At the HSE level, Sc2SeTe (C2/m) shows a V/N of 23 Å3/atom.
At the PET-OMAD-S (machine-learned potential) level, Sr2Ga2Al2TeS7 (Cm) (-1.2% uniaxial strain along [100]) shows a V/N of 24 Å3/atom.
At the OFR2 level, Sn₃Te₂I₂ (C2/m) shows a V/N of 36 Å3/atom.
At the r2SCAN+D3(BJ) level, In₄N₃As (P3m1) shows a V/N of 18 Å3/atom.
According to GGA-PBEsol, Ga₂AlAsSeS₂ (Cm) has a V/N of 23 Å3/atom.
According to PET-OMAD-S (machine-learned potential), MgCdZn₂S₄ (P4̄2m) (+2% biaxial strain in the (001) plane) has a V/N of 22 Å3/atom.
According to r2SCAN+rVV10, TiSe₂ (R3m) has a V/N of 22 Å3/atom. Measurements on TiSe2 (P-3m1) find a volume of 21.60 Å³/atom (diffraction).
At the SevenNet-l3i5 (machine-learned potential) level, Nb₄B₂SnSb (P6̄m2) shows a V/N of 17 Å3/atom.